{"formula": "La2 Pt3 Si4 Sn1", "sg": "P-4m2, tetragonal", "xc": "r2SCAN", "nearest neighbours (Pt–Si) [Å]": 2.40, "nearest neighbours (Sn–Si) [Å]": 2.65, "nearest neighbours (La–Si) [Å]": 3.25}
{"formula": "YCu8Ga4", "sg": "I4/mmm", "xc": "r2SCAN", "resistivity times mean free path along worst axis [×10⁻¹⁶ Ω m²]": 15.4}
{"formula": "Li2 S4 Si1 Sr1", "sg": "I-42m, tetragonal", "xc": "HSE06", "calculated band gap [eV]": 3.78, "measured": "band gap 3.94 eV (powder, 295 K, diffuse reflectance)"}
{"formula": "Ni1 Pt2 Rb2 S4", "sg": "Fmmm, orthorhombic", "xc": "r²SCAN+rVV10 shifted to the HSE06 gap", "refractive index at 589 nm (along a)": 2.71, "refractive index at 589 nm (along b)": 2.63, "refractive index at 589 nm (along c)": 2.94}
{"formula": "In1 La1 S3", "sg": "P2_1/m, monoclinic", "xc": "r²SCAN+rVV10", "formation energy [eV per atom]": -1.56}
{"formula": "F7 La1 Rb3", "sg": "Cm, monoclinic", "xc": "HSE06", "calculated gap of one spin [eV]": 8.30}
{"formula": "Br6 H2 Tc1", "sg": "C2/c, monoclinic", "xc": "r²SCAN+rVV10", "Curie Weiss temperature [K]": -3.1}
{"formula": "Cs1 Pb1 Sn1", "sg": "P4/nmm, tetragonal", "xc": "r2SCAN", "nearest neighbours (Pb–Sn) [Å]": 3.15, "nearest neighbours (Cs–Sn) [Å]": 3.99}
{"formula": "Ba1 Fe2 O1 S2", "sg": "Pmmn, orthorhombic", "xc": "r2SCAN", "shear modulus [GPa]": 28.7, "Young's modulus [GPa]": 73.4, "Poisson ratio": 0.28, "density [g/cm³]": 4.48, "hydrostatic bulk modulus [GPa]": 54.6, "universal anisotropy index": 0.22}
{"formula": "In2 Np1 O8 Sc1", "sg": "Cmmm, orthorhombic", "xc": "r2SCAN", "energy above hull [meV/atom]": 70, "cohesive energy [eV/atom]": 5.50, "density [g/cm³]": 6.73, "formation energy with spin-orbit coupling [eV/atom]": -2.543}
{"formula": "C2H6O6S2Zn", "sg": "Cc", "xc": "r²SCAN+rVV10", "elastic constant (C11) [GPa]": 42.4, "elastic constant (C12) [GPa]": 5.5, "elastic constant (C13) [GPa]": 6.7, "elastic constant (C22) [GPa]": 44.3, "elastic constant (C23) [GPa]": 14.0, "elastic constant (C33) [GPa]": 29.0}
{"formula": "Ag1 Au2 Cu1", "sg": "P4/mmm, tetragonal", "xc": "r2SCAN", "resistivity times mean free path along worst axis [×10⁻¹⁶ Ω m²]": 10.6}
{"formula": "Li4 Pa3 Pu1 S8", "sg": "R-3m, rhombohedral", "xc": "r2SCAN", "mean Bader basin volume (Li) [Å³]": 3.9, "mean Bader basin volume (Pa) [Å³]": 20.9, "mean Bader basin volume (Pu) [Å³]": 20.5, "mean Bader basin volume (S) [Å³]": 29.1}
{"formula": "Sb2 Si1 Ti5", "sg": "I4/mcm, tetragonal", "xc": "r2SCAN", "mean Bader charge (Ti) [e]": 1.01, "mean Bader charge (Si) [e]": -1.66, "mean Bader charge (Sb) [e]": -1.71}
{"formula": "Ca2 Ir1 Sr1", "sg": "Cmcm, orthorhombic", "xc": "r2SCAN", "wavelength (dip in reflectance) [nm]": 740, "reflectance (dip in reflectance) [%]": 48}
{"formula": "Sr2Pd4AgBi3", "sg": "P-4m2", "xc": "r²SCAN+rVV10", "absorption of a small sphere in water (400 to 700 nm) [μm²/μm³]": 25, "absorption of a small sphere in water (700 to 1350 nm) [μm²/μm³]": 8.8}